Computed values

TaNbW2 in P4mm / r²SCAN / cell volume per atom 16.9 A^3/atom
Hf2WAlGa2 in C2/m, no. 12 / r²SCAN / cell volume per atom 17.1 A^3/atom
V4SnC2Se in P-6m2, no. 187 / GGA-PBEsol / cell volume per atom 12.5 A^3/atom
IrCo2 in C2/m, no. 12 / r²SCAN / cell volume per atom 12.2 A^3/atom
NbZrTi2As2 in Cmcm / HSE / cell volume per atom 16.7 A^3/atom
TaNb2C3 in P4/nmm, no. 129 / PET-OMAD-S (machine-learned potential) / cell volume per atom 11.0 A^3/atom
PrAlGe in I41md, no. 109 / r²SCAN / cell volume per atom 22.9 A^3/atom; vs experiment: volume 22.07 Å³/atom (diffraction)
Al2AsSb in Pmc21, no. 26 / PET-MAD-S 1.6 (machine-learned potential) / cell volume per atom 26.1 A^3/atom
Cu2MoCl6 in R-3 / rev-vdW-DF2 / cell volume per atom 21.6 A^3/atom
TaCo3Al2 in P4/mmm, no. 123 / r²SCAN / cell volume per atom 12.1 A^3/atom
Ni2Zr3Ge4 in C2/m, no. 12 / r²SCAN / cell volume per atom 16.4 A^3/atom
MnHfF6 in R-3 / HSE (remark: doubtful) / cell volume per atom 17.5 A^3/atom
K4In3GaS8 in P1 / r²SCAN / cell volume per atom 27.9 A^3/atom
Ti2NbCo in Cmmm, no. 65 / HSE / cell volume per atom 15.1 A^3/atom
CaY2Au2AgIn3 in Imm2, no. 44 / r2SCAN+SOC / cell volume per atom 22.9 A^3/atom
YCu2As2 in P-3m1 / GGA-PBEsol / cell volume per atom 18.0 A^3/atom
Cu8Al3 in C2/m, no. 12 / PET-OMat-S (machine-learned potential) / cell volume per atom 12.4 A^3/atom
Sr2Cu in I4/mcm, no. 140 / PET-MAD-S 1.6 (machine-learned potential) / cell volume per atom 35.9 A^3/atom
CaRh2Si2 in I4/mmm, no. 139 / rVV10 / cell volume per atom 17.1 A^3/atom
HfZrMoIr in F-43m / PET-MAD-S 1.6 (machine-learned potential) / cell volume per atom 17.8 A^3/atom
Ta3NbNi4 in I4mm, no. 107 / r²SCAN / cell volume per atom 14.3 A^3/atom
W2Fe3P in P63/mmc / GGA-PBEsol / cell volume per atom 11.7 A^3/atom
Ga6PSb3As2 in C2, no. 5 / HSE / cell volume per atom 25.4 A^3/atom
InAl3As4 in Pmm2, no. 25 / LDA / cell volume per atom 23.5 A^3/atom